Computed values

Task: estimate the M06-SX result for ScBi3Se2Te4 (space group No. 6).
Answer: calculated bandgap 1.30 eV

Q: What does HSE06 give for ZrFeIrIn (space group No. 216)?
A: The lowest zone-centre optic mode frequency (negative when imaginary) is 174.1 cm^-1.

Task: estimate the HSE06 result for Li2ScTlS2Se2 (space group No. 1) (-0.75% [010] uniaxial strain).
Answer: unit cell dimension a 5.894 Å, unit-cell parameter b 5.837 Å, lattice parameter c 7.128 Å, volumetric mass density 4.036 g/cm3, mean NN distance 2.490 Å and distance from thallium to the closest atom in its first coordination shell 2.553 Å

Q: What does r2SCAN give for LaY4Si2O12 (space group C2/m)?
A: The mean Y–neighbor distance (6 nearest neighbors) is 2.299 Å and the mean La–neighbor distance (6 nearest neighbors) is 2.406 Å.

Q: What does PBEsol give for Ni2Al3 (space group No. 139)?
A: The atomic volume is 12.5 A^3/atom.

Q: What does PBEsol give for 4H-germanium?
A: The atomic volume is 22.8 A^3/atom.
Measurements on Ge (Fd-3m) find a volume of 22.63 Å³/atom (298 K, diffraction).

Task: estimate the PBEsol result for hexagonal titanium diboride.
Answer: density of electronic states g(E) within roughly 0.4 eV on either side of the Fermi level 0.138 states/eV per atom, free-carrier plasma energy averaged over all directions 3.588 eV, intraband plasma frequency ωp (E ∥ ab) 3.694 eV, ρ × λ (directional average) 22.94 10⁻¹⁶ Ω m², basal-plane resistivity scaling figure of merit (ρ0λ) 21.07 10⁻¹⁶ Ω m² and out-of-plane (c-axis) ρλ product 27.87 10⁻¹⁶ Ω m²

Task: estimate the PET-OMat-S (machine-learned potential) result for Na2CaMgAs2 (space group P-4m2).
Answer: lowest zone-centre optic mode frequency (negative when imaginary) 18.50 cm^-1

Task: estimate the r2SCAN result for ZnLaCoAl2 (space group P4/mmm).
Answer: density of electronic states g(E) within roughly 0.2 eV on either side of the Fermi level 0.290 states/eV per atom

Task: estimate the vdW-DF3-opt1 result for IrRhCu2 (space group No. 99).
Answer: atomic volume 12.8 A^3/atom

Task: estimate the HSE06 result for K2NaInI4 (space group No. 10).
Answer: calculated bandgap 3.48 eV

Task: estimate the DD-r²SCANH result for Ba2SnPbO6 (space group No. 12).
Answer: calculated bandgap 1.95 eV

Task: estimate the DD-r²SCANH result for Sr2Ca4Te5Se (space group No. 12).
Answer: calculated bandgap 2.94 eV

Task: estimate the HSE06 result for ordered Ca2SiSe3.5S0.5 (space group No. 6) (-0.8% equibiaxial strain in (100)).
Answer: calculated smallest valence-to-conduction band gap at the same k-point 3.327 eV

Q: What does PBE0 give for ordered AuGa0.5Al0.5O2 (space group No. 58)?
A: The calculated bandgap is 2.21 eV.

Task: estimate the optPBE-vdW result for stannite Cu2HgSnS4 (-2.4% [100] uniaxial strain) (remark: without LO-TO splitting).
Answer: highest Γ-point phonon frequency 316 cm^-1